Simulation summary

ZrSr₂₄Ge₇O₄₀ (space group #44) / r2SCANh / volume 15 Å³ per atom
tin vanadium oxide SnVO₄ (space group #109) / hybrid DFT (HSE06) / volume 11 Å³ per atom
Zn₁₆Mg₁₆SeS₃₁ (space group #44) / r2SCANh / volume 21 Å³ per atom
NbGe (space group Pnma) / DFT (r2SCAN) / volume 17 Å³ per atom
platinum silicide PtSi₂ (space group #225) / DFT (r2SCAN) / volume 16 Å³ per atom
palladium sulfide Pd₃S₄ (space group #227) / DFT (r2SCAN) / volume 18 Å³ per atom
YGaTeO6 (space group P-31c) / DFT (r2SCAN) / volume 12 Å³ per atom
intermetallic MgTi₃Co₄ (space group #166) / DFT (r2SCAN) / volume 13 Å³ per atom
Ge₃₂TeSe₃₁ (space group #221) / DFT (r2SCAN) / volume 22 Å³ per atom
intermetallic WNi₆Zn (space group #123) / DFT (r2SCAN) / volume 11 Å³ per atom
tetradymite-type Sb2Te2Se (space group R-3m) / r2SCAN+D4 / volume 31 Å³ per atom; vs experiment: volume 30.32 Å³/atom (302 K, diffraction)
LaHf3N5 (space group Cmcm) / DFT (r2SCAN) / volume 13 Å³ per atom
In₉As₈N (space group #1) / DFT (r2SCAN) / volume 27 Å³ per atom
LiSbO₂ (space group #15) / rev-vdW-DF2 / volume 16 Å³ per atom
bismuth scandium molybdenum sulfide Bi₁₅Sc₁₆MoS₄₈ (space group #146) / DFT (r2SCAN) / volume 24 Å³ per atom
V₂Ti₃Cr₃Li₄O₁₆ (space group #1) / DFT (r2SCAN) / volume 10 Å³ per atom